DFT results

1. Ge₂N₂O (space group No. 139), 4.5 GPa: WC calculated band-gap energy 0.00 eV
2. GeSi2N4 (space group Pm): HSE06@PBE calculated band-gap energy 5.21 eV
3. CdTaSbO6 (space group F-43m): PBE (remark: doubtful: the gap is so narrow that the bands may be crossed or inverted) calculated band-gap energy 0.10 eV
4. YLuAl₂O₆ (space group No. 164): LDA calculated band-gap energy 3.41 eV
5. Ga₂AlN₃ (space group No. 156), P3m1-type order, 17% pairs of dissimilar atoms: HSEsol calculated band-gap energy 3.65 eV [observed: Ga2AlN3 (alloy, P63mc): band gap 4.09 eV (film, photoluminescence peak)]
6. Bi₄AsO₄I (space group No. 12), under uniaxial strain of +1.5% in the [100] direction: PBEsol+D3(BJ) calculated band-gap energy 0.00 eV
7. RhIrO₄ (space group No. 65), under uniaxial strain of +1.6% in the [001] direction: LDA calculated band-gap energy 0.00 eV
8. Pb₂Hg₃SeTe₄ (space group No. 44), +1.2% shear, axes [001] and [100]: TPSS calculated band-gap energy 0.56 eV